DFT results

* Mn$_2$InP$_2$ (Cmmm, orthorhombic), lattice parameters set to Mn$_2$InB$_2$ values: PBEsol+DMFT maximum dynamically screened moment of a d shell in the paramagnetic state 0.329 μB, maximum short-time (τ = 0) d-shell moment 1.821 μB, quasiparticle mass enhancement factor m*/m$_b$ 1.404
* tungsten(VI) oxytetrachloride (I4, tetragonal), (001) plane strained biaxially by +0.5%: rVV10 (remark: without LO-TO splitting) top zone-centre optical mode 768 cm^-1
* YScGe$_2$ (Amm2, orthorhombic): MS-B86bl N(E) within ~0.2 eV of E$_F$ 0.489 states/eV per atom, mean Fermi velocity ⟨v$_F$⟩ 4.704 10⁵ m/s
* YZrP$_2$ (R$\bar{3}$m, rhombohedral): DFT-PBEsol E$_{form}$ -1.58 eV per atom
* TiVCo$_2$Bi$_2$ (P$\bar{4}$m2, tetragonal), lattice parameters set to TiVCo$_2$Sb$_2$ values: PET-OMat-S (machine-learned potential) min. optical phonon freq. at Γ (imag. as negative) 59.42 cm^-1
* hexagonal gallium(II) telluride (P6$_3$/mmc, hexagonal): rVV10 mean atomic volume 31.4 A^3/atom [measured: GaTe (C2/m): volume 29.94 Å³/atom (diffraction)]
* TaSn (I4/mmm, tetragonal): rVV10 N(E) within ~0.4 eV of E$_F$ 0.717 states/eV per atom
* Cr2O (P-3m1), on the lattice of V2O: DFT-PBEsol magnetic moment per atom 0.59 Bohr magnetons per atom